{"formula": "B2AlSb3", "sg": "Imm2", "xc": "DFT-PBE", "remark": "doubtful: the gap is so narrow that the bands may be inverted", "average electron effective mass [m_0]": 0.30}
{"formula": "Ta2GeC", "sg": "P3m1", "xc": "SevenNet-l3i5 (machine-learned potential)", "mean atomic volume [Å³/atom]": 16.7}
{"formula": "Al2NP", "sg": "R3m", "xc": "r2SCAN+rVV10", "mean atomic volume [Å³/atom]": 14.9}
{"formula": "hexagonal close-packed Al", "case": "+1% (0001) biaxial strain", "xc": "rVV10", "mean atomic volume [Å³/atom]": 16.7, "observed": "unstrained Al (Fm-3m): volume 16.41 Å³/atom (diffraction)"}
{"formula": "Bi2Mg2Ca", "sg": "P-3m1", "case": "-0.5% [1-100] uniaxial strain", "xc": "DFT-PBEsol", "mean transverse strain ε_trans [%]": 0.136}
{"formula": "6H-SiC", "sg": "P6_3mc", "case": "initial space group P63mc, form 1", "xc": "revPBE", "remark": "doubtful: it includes the strain energy of another functional's geometry", "relative energy vs. the P3m1 polymorph [meV/atom]": -0.31}
{"formula": "GeHf5N8", "sg": "Pm", "xc": "optB88-vdW", "mean atomic volume [Å³/atom]": 15.2}
{"formula": "LiSrTiH6", "sg": "F-43m", "xc": "WC", "largest local magnetic moment (spin contribution) [μB]": 0.524}